Q: What does DFT-r2SCAN give for Ag2CaBa2S4 (C2/m, no. 12)?
A: The cell volume per atom is 24.7 Å^3/atom.

Task: estimate the MGGAC result for the (110) surface of MgInSnBi (P4mm) (14.6 Å film).
Answer: workfunction 4.07 eV

Q: What does PET-OMAD-S (machine-learned potential) give for AlAgS2 (P3m1, no. 156)?
A: The cell volume per atom is 17.9 Å^3/atom.
Measurements on AlAgS2 (P3m1) find a volume of 18.14 Å³/atom (diffraction).

Task: estimate the DFT (LDA) result for the Ni2CoSr (11-20) surface (R-3m, no. 166) (6.0 Å film).
Answer: magnetic moment per atom 0.58 μB/atom

Q: What does DFT-PBEsol give for Ir4Bi3AsS4 (R3)?
A: The cell volume per atom is 18.5 Å^3/atom.

Task: estimate the TM result for an Y(Bi)[0] center in Y2Ge2Bi (P4/mbm, no. 127) (30-atom cell).
Answer: density of electronic states g(E) within roughly 0.4 eV on either side of the Fermi level 0.530 states/eV per atom

Task: estimate the DFT-PBEsol result for Fe3Zr2Si (P6_3/mmc, no. 194).
Answer: cell volume per atom 13.9 Å^3/atom

Q: What does DFT (LDA) give for a Te(Ge)[0] center in CoGeTe (Pbca, no. 61) (24-atom cell)?
A: The maximum site-projected spin moment is 0.000 μB.

Task: estimate the WC result for an Ag(Zn) center in ZnAu7 (Fm-3m, no. 225) (1 in 4).
Answer: density of electronic states g(E) within roughly 0.4 eV on either side of the Fermi level 0.299 states/eV per atom

Task: estimate the BEEF-vdW result for a Va(Ge)[0] center (site 1 of 8) in Sn5Ge8Si (Cm, no. 8) (42-atom cell).
Answer: density of electronic states g(E) within roughly 0.4 eV on either side of the Fermi level 0.184 states/eV per atom

Task: estimate the DFT-PBEsol result for the (110) surface of La5Au (P4/mmm) (7.9 Å film).
Answer: workfunction 3.02 eV

Q: What does DFT-PBEsol give for the La6Te3SeS2 (010) surface (C2/m, no. 12) (12.9 Å film)?
A: The workfunction is 2.57 eV.

Task: estimate the PET-OMat-S (machine-learned potential) result for Zn4Cu2Mg (I4/mmm, no. 139).
Answer: polycrystalline shear modulus in the Voigt-Reuss-Hill approximation 26.93 GPa, Hill Young's modulus EH 73.35 GPa, stiffness matrix element C11 120.4 GPa, stiffness matrix element C12 91.61 GPa, stiffness matrix element C13 49.66 GPa and stiffness matrix element C33 173.2 GPa

Task: estimate the HISS result for the YGeBi (001) surface (Cmcm, no. 63) (10.4 Å film).
Answer: density of electronic states g(E) within roughly 0.2 eV on either side of the Fermi level 0.365 states/eV per atom

Q: What does DFT-HSE06 give for a neutral Se vacancy (3-fold site) in Ti2Se3 (P21/m) (30-atom cell, Se-rich) (remark: doubtful: it includes the strain energy of another functional's geometry)?
A: The E_f is 3.33 eV.

Q: What does DFT-r2SCAN give for a Se(O) center in rhombohedral BiBaO3 (1 in 18)?
A: The unit-cell parameter a is 6.282 Å, the cell parameter along the c axis is 15.42 Å, the average distance from the impurity site to the 2 nearest atoms is 2.723 Å and the atomic volume change ΔΩ/Ω0 is 5.003 %.

Q: What does DFT-PBEsol give for an Al(Sn) center (site 2 of 3) in Sn3Ge4Se2Te5 (Cm, no. 8) (1 in 9)?
A: The substitution energy E_sub is 0.31 eV.

Task: estimate the BEEF-vdW result for the SnPd8Sb2 (100) surface (C2/m, no. 12) (13.8 Å film) (remark: doubtful: it includes the strain energy of another functional's geometry).
Answer: surface energy per unit area 0.88 J m⁻²

Task: estimate the DFT-PBEsol result for the AuRh2Mg8 (001) surface (C2/m, no. 12) (18.5 Å film).
Answer: workfunction 3.63 eV

Q: What does DFT-r2SCAN give for Ge substituting for Si in WSi (P4/nmm) (1 in 16)?
A: The density of electronic states g(E) within roughly 0.4 eV on either side of the Fermi level is 0.263 states/eV per atom.

Q: What does DFT-r2SCAN give for Al4NiCo2 (R3m, no. 160)?
A: The magnetic moment per atom is 0.30 μB/atom.

Task: estimate the DFT-HSE06 result for a Va(Cd)[0] center (5-fold site) in ZnCdGeO4 (Cm, no. 8) (28-atom cell).
Answer: total magnetic moment per cell 2 μB and maximum site-projected spin moment 0.561 μB

Task: estimate the CHGNet 0.3.0 (machine-learned potential) result for CuMg7Si4 (Cm, no. 8) (middle pair).
Answer: E_int of the pair (< 0 for attraction) 0.194 eV

Task: estimate the DFT-PBEsol result for the Sr4SbTe2Cl (100) surface (I4/mmm, no. 139) (9.8 Å film).
Answer: ionization potential 3.60 eV

Q: What does BEEF-vdW give for a C(i)[0] center in AlRu6Ti5 (Immm, no. 71) (24-atom cell, from the pure elements) (remark: doubtful: it includes the strain energy of another functional's geometry)?
A: The E_f is 2.17 eV.

Task: estimate the DFT-r2SCAN result for Nb substituting for Ti in TiRh3In2 (P4/mmm) (1 in 4).
Answer: substitution energy E_sub 1.23 eV

Task: estimate the DFT-HSE06 result for the (100) surface of MgPbSe2 (C2/m) (10.1 Å film).
Answer: calculated minimum direct energy gap 1.112 eV

Task: estimate the HISS result for a two-dimensional structure of 1T-VBr2 (2 layers) (remark: not the ground state).
Answer: maximum site-projected spin moment 2.755 μB

Task: estimate the r²SCAN+SOC result for an In(Pd) center in Sn3Pd2 (P6_3/mmc, no. 194) (1 in 12) (remark: doubtful: it includes the strain energy of another functional's geometry).
Answer: substitution energy E_sub 1.53 eV

Task: estimate the DFT (LDA) result for CdZn3Hg2S2Se4 (P1, no. 1) (remark: doubtful: the gap is so narrow that the bands may be inverted).
Answer: directional harmonic mean hole mass ⟨1/mh*⟩⁻¹ 0.096 m₀

Task: estimate the DFT-PBEsol result for a He(i)[0] center in Pb2CaTe3 (P-3m1, no. 164) (24-atom cell, from the pure elements).
Answer: E_f 0.77 eV

Task: estimate the mBEEF result for ZnNi2V (P4/mmm, no. 123) (remark: doubtful: it includes the strain energy of another functional's geometry).
Answer: ΔEf -0.24 eV/atom